When As2Te3 (C2/m) is measured, the band gap is 1.0 eV (298 K). Calculations on As2Te3 (arsenic tritelluride) in #12 with HSE06@PBE yield a calculated minimum direct band gap of 0.803 eV.
In experiments on bulk Ta2O5 (Amm2), the band gap is 4.0 eV (powder, diffuse reflectance). With HSE06@PBE, we obtain for the (010) surface of Ta2O5 (tantala) in #65 (19.7 Å slab) a calculated minimum direct band gap of 3.761 eV.
Experimentally, bulk SnO2 (tetragonal, P42/mnm) has a band gap of 3.6 eV. With HSE06@PBE, we obtain for the (001) surface of rutile SnO2 in P42/mnm (4.9 Å film) a calculated minimum direct band gap of 2.100 eV.
With DFT-PBEsol, we obtain for the Cs2TiCl4Br2 (110) surface in #44 (18.0 Å slab) a calculated minimum direct band gap of 1.756 eV.
With DFT (LDA), we obtain for ordered In0.5Ga0.5S in #156 a calculated minimum direct band gap of 0.713 eV.
With HSE06@PBE, we obtain for the (100) surface of LaLuS3 in P21/m (6.9 Å film) a calculated minimum direct band gap of 3.442 eV.
Calculations on the ordered In0.25Al0.75N (11-20) surface in #156 (8.0 Å slab) with HSEsol yield a calculated minimum direct band gap of 2.509 eV.
Calculations on GaAl2PAs2 in #156 with PBE0@PBE yield a calculated minimum direct band gap of 2.897 eV.